Simulation summary

Measurements on Ti2O3 (corundum, R-3c) find a band gap of 0.2 eV (optical conductivity). According to r2SCAN+DMFT at 600 K, paramagnetic, orthorhombic Ti$_2$O$_3$ in No. 60 (double counting: following, kelvin: 600) has a paramagnetic DMFT band gap of 0.0 eV, a largest dynamically screened local magnetic moment along a single axis in the paramagnetic phase (DMFT) of 0.64 μ_B and a highest DMFT-calculated instantaneous local moment along the quantization axis of 1.32 μ_B. According to r2SCAN+DMFT at 600 K, paramagnetic, cubic NbV$_2$O$_7$ in No. 205 (double counting: following, kelvin: 600) has a paramagnetic DMFT band gap of 0.0 eV and a DFT+DMFT mass enhancement factor of 1.35.